Computed values

When GeSe (Pnma) is measured, the band gap is 1.26 eV (nanostructure, 4 layers, diffuse reflectance). Calculations on a sheet of α-GeSe (2L) with HSE06@PBE yield a calculated VBM–CBM gap of 1.6 eV.
Calculations on a neutral vacancy on the Be sublattice in bromellite (BeO) (36-atom supercell) with PBEsol yield an average displacement of first-nearest-neighbor atoms away from the defect site of 0.167 Å and a largest atomic shift in the host crystal of 0.173 Å.
Measurements on AuTe2I (Pmma) find a volume of 30.24 Å³/atom (diffraction). Calculations on AuTe2I (space group Pmma) with PET-OMat-S (machine-learned potential) yield an average volume per atom of 32 Å³ per atom.
With r2SCAN, we obtain for the (100) surface of In3Ga2P5 (space group I-4m2) (8.2 Å film) an EA of 3.9 eV.